| crystal | symmetry | system | method | remark | result | experimental value |
|---|---|---|---|---|---|---|
| CrB-type calcium monosilicide | Cmcm | (100) facet, film thickness 13.5 Å | GGA-PBEsol | - | work function Φ 3.52 eV | - |
| titanium vanadium germanide (TiVGe4) | F222 | (110) facet, film thickness 8.6 Å | LDA | - | net magnetization 0.15 μB/atom | - |
| CdCl2 | R-3m | - | r2SCAN+D3(BJ) | - | cell length a 3.842 Å; lattice constant c 17.38 Å; density 4.111 g/cc; average nearest-neighbor distance 2.642 Å; average spacing between adjacent layers 5.793 Å | a = 3.846, c = 17.479 Å, density 4.047 g/cm³ (hexagonal, 298 K) |
| AgAl intermetallic | R-3m | (10-11) facet, film thickness 5.1 Å | r²SCAN | doubtful: it includes the strain energy of another functional's geometry | surface energy per unit area 0.90 J m-2 | - |
| W3S4Se2 | Cm | point defect Cl_{S} (site 1 of 4), dopant: Cl, 12.5% | PBE+D3(BJ) | - | cell length a 12.59 Å; b 3.184 Å; lattice constant c 9.631 Å; average of the 3 shortest interatomic distances from the doping site 2.496 Å; relative variation of the volume per atom 0.190 % | - |
| Mn2ZnAl intermetallic | P4/mmm | (110) facet, film thickness 7.7 Å | GGA-PBEsol | - | DOS near E_F (about ±0.2 eV) 0.842 states/eV per atom; spin polarization near E_F -25.99 %; largest single-site spin moment (m_max) 2.916 μB | - |
| AuInSn | I4mm | (110) surface, 4.7 Å film | PET-MAD-S 1.6 (machine-learned potential) | - | surface energy per unit area 0.45 J m-2 | - |
| In5GaTe6 | - | sheet | GGA-PBE | - | calculated energy gap 1.45 eV | - |
| Ag2Tl2AsCl | Pmn21 | - | GGA-PBE | - | DOS near E_F (about ±0.4 eV) 0.130 states/eV per atom | - |
| palladium nickel silicide (PdNiSi2) | - | (010)-oriented film, ≈11-Å-thick layer, indices in the ordered crystal's lattice basis | GGA-PBEsol | - | cell length a 3.387 Å; b 5.828 Å; average nearest-neighbor distance 2.332 Å; z_max − z_min of the atomic positions 9.539 Å | - |
| ordered Ga0.75Al0.25As | Amm2 | point defect V_{As}⁰ (next to 2 Al and 2 Ga), 32-site supercell | LDA | doubtful | total magnetization of the cell 0.000 μB; largest single-site spin moment (m_max) 0.000 μB | - |
| rock-salt ScN | Fm-3m | - | PET-OMAD-S (machine-learned potential) | - | v_L (polycrystal) 9.687 km/s; transverse sound velocity v_t of the polycrystalline aggregate 6.107 km/s; elastic-constant Debye temperature T_D 896.1 K | Debye temperature 721 K |
| Ta3Mo3Al2C4 | P3m1 | Si substituting for Al (site 1 of 2), 25% Si | r²SCAN | - | DOS near E_F (about ±0.4 eV) 0.491 states/eV per atom | - |
| ordered W0.75Mo0.25 | Immm | (010) facet, film thickness 6.7 Å | r²SCAN | - | DOS near E_F (about ±0.2 eV) 0.723 states/eV per atom | - |
| B2 potassium chloride | - | (110) facet, film thickness 8.1 Å | GGA-PBE | - | average nearest-neighbor distance 3.282 Å; film thickness measured between the outermost atomic centers 5.422 Å; shortest interatomic distance d_min 3.255 Å | - |
| sodium aluminum oxide (Na7Al3O8) | P-1 | point defect V_{Na}⁰ (site 7 of 7), 36-site supercell | r²SCAN | - | mean radial shift ⟨Δr⟩ of the defect's first neighbours (negative if inward) 0.185 Å; maximum host-atom displacement 0.278 Å | - |
| cuprous oxide | P42/nnm | point defect P_{O}, +0.8% biaxial strain in the (001) plane, 1/8 doping | revPBE | doubtful: it includes the strain energy of another functional's geometry | substitutional energy 1.69 eV | - |
| SnGe | P63/mmc | (10-10) surface, 6.7 Å film | PET-MAD-S 1.6 (machine-learned potential) | - | surface energy per unit area 0.49 J m-2 | - |
| ordered Ga0.5Al0.5Bi | P1 | point defect As_{Bi} (site 6 of 6), 1 out of 12 | PBE+D3 | doubtful: it includes the strain energy of another functional's geometry | substitutional energy -0.71 eV | - |
| MnCoNi2 intermetallic | Pmmm | - | MEAM (force field) | not the ground state | bulk modulus B_0 182 GPa | - |
| W | Im-3m | - | LDA | - | DOS near E_F (about ±0.2 eV) 0.486 states/eV per atom; mean Fermi velocity ⟨v_F⟩ 8.100 10⁵ m/s | - |
| BeSnP2 | I-42d | (110) surface, 7.6 Å film | GGA-PBEsol | - | surface energy per unit area 1.00 J m-2 | - |
| ordered ZnSe0.5Te0.5 | P3m1 | (11-20) facet, film thickness 8.4 Å | HSE06@PBE | - | calculated lowest direct bandgap 2.618 eV | bulk ZnSe0.5Te0.5 (alloy, F-43m): band gap 2.3 eV |
| Ta3Pb intermetallic | Pm-3n | point defect Nb_{Ta}, dopant: Nb, 8.33% | GGA-PBEsol | doubtful | DOS near E_F (about ±0.4 eV) 0.896 states/eV per atom | - |